With MS-B86bl, we obtain for hexagonal CaCdAsH (P6_3mc) a volume per atom of 20.8 A^3/atom.
With HSE06+D3(BJ), we obtain for monoclinic SiSe2F5 (C2/m) (+1.5% shear deformation between [100] and [010]) a calculated bandgap of 0.00 eV.
Calculations on orthorhombic Au4SnIn (Cmmm) with DFT-PBEsol yield a ρ(300 K) of 12.7 micro-ohm cm.
With DFT-r2SCAN, we obtain for orthorhombic ordered Sn0.125Ge0.25Si0.625 (Pmm2) (under biaxial strain of -3.6% in the (100) plane, other dimensions fixed) an average nearest-neighbor distance ⟨dNN⟩ of 2.358 Å, a minimum first-shell coordination distance d_min of Ge of 2.347 Å and a d_max from Ge to its first coordination shell of 2.368 Å.
With DFT-r2SCAN, we obtain for magnesium metasilicate post-perovskite (Cmcm) (+2% strain along [010], no Poisson relaxation) an average nearest-neighbor distance ⟨dNN⟩ of 1.851 Å, a minimum first-shell coordination distance d_min of Si of 1.796 Å and a d_max from Si to its first coordination shell of 1.810 Å.
Calculations on orthorhombic B5N3P2 (Imm2) with mBEEF yield a volume per atom of 7.9 A^3/atom.
Calculations on orthorhombic SrIn4AgPd2 (Immm) with DFT-PBEsol yield a DOS near EF (about ±0.2 eV) of 0.367 states/eV per atom, a Hill shear modulus of 28.02 GPa, an E_Hill of 74.50 GPa, a Voigt-Reuss-Hill Poisson ratio ν_VRH of 0.330, a longitudinal sound velocity vl (polycrystalline) of 3.652 km s⁻¹ and a polycrystalline transverse sound velocity of 1.841 km s⁻¹.
With DFT-PBEsol, we obtain for CaFe2O4-type strontium indate (-0.8% (001) biaxial strain) a calculated bandgap of 2.03 eV. In experiments on unstrained SrIn2O4 (orthorhombic, Pnma), the band gap is 3.67 eV (powder, diffuse reflectance).